## (11-20)-oriented hexagonal cadmium telluride surface (P6<sub>3</sub>mc, no. 186), 9.2 Å thick film
r2SCAN+D4 results
calculated smallest valence-to-conduction band gap at the same k-point: 2.168 eV
expt.: CdTe (P63mc): band gap = 1.47 eV (film, UV-Vis absorption)

## SnSSe (Cm, no. 8), freestanding sheet, 2L
PBE+D3(BJ) results
energy of cleavage: 0.3 J/m²

## BiSbSe<sub>2</sub>Te (R3m, no. 160), freestanding sheet, 2L
PBE+D3(BJ) results
electron affinity (EA): 4.7 eV

## Ga<sub>2</sub>AsSb (P3m1, no. 156), neutral gallium self-interstitial, 36-atom supercell, referenced to the pure elements
DFT (PBEsol) results
defect formation energy: 1.3 eV

## W<sub>2</sub>Si<sub>3</sub>Ge (Amm2, no. 38), neutral silicon-on-tungsten antisite defect (next to 2 Ge and 8 Si), 36-atom supercell, referenced to the pure elements
MACE-MPA-0 (machine-learned potential) results
defect formation energy: 3.7 eV

## Na2S (Pnma), (001) surface, 4.2 Å film
HSE06@PBE results
electron affinity (EA): 1.3 eV

## GaInN<sub>2</sub> (R3m, no. 160), neutral gallium-on-indium antisite defect, 28-atom supercell, referenced to the pure elements
DFT (PBEsol) results
defect formation energy: -1.4 eV

## GaCo<sub>3</sub>Fe<sub>2</sub> (P4/mmm, no. 123)
DFT (LDA) results
total magnetic moment per atom: 1.6 μB/atom

## YSc3Al2N6 (P3m1), C substituting for N (site 5 of 6), 5.56% C
TPSS results
remark: doubtful
total spin magnetic moment of the cell: 0.125 μ_B
maximum local spin moment: 0.025 μ_B

## chalcopyrite ZnGeP2 (I-42d), (110) surface, 7.8 Å film
PBE+D3 results
IP: 5.3 eV

## CaSrBr<sub>2</sub>Cl<sub>2</sub> (R3m, no. 160)
AM05 results
calculated energy gap: 4.6 eV

## t-hafnium oxide, neutral hafnium monovacancy, supercell of 48 atoms, under oxygen-rich conditions
MACE-MPA-0+D3(BJ) (machine-learned potential) results
defect formation energy: 5.1 eV

## (010)-oriented Mo<sub>2</sub>W surface (Fmmm, no. 69), 11.1 Å thick film
DFT (LDA) results
calculated energy gap: 0.0 eV

## AlGaP<sub>2</sub> (R3m, no. 160), neutral phosphorus monovacancy (next to 3 Al and 1 Ga), 28-atom supercell
WC results
total spin magnetic moment of the cell: 0.969 μ_B
maximum local spin moment: 0.142 μ_B

## Te<sub>2</sub>S (C2, no. 5)
rSCAN results
remark: doubtful: it includes the strain energy of another functional's geometry
formation energy from the elements: 0.1 eV per atom

## Zn<sub>3</sub>CdMg<sub>2</sub>O<sub>6</sub> (P3m1, no. 156)
DFT (PBE) results
a-axis lattice constant: 3.335 Å
c: 16.20 Å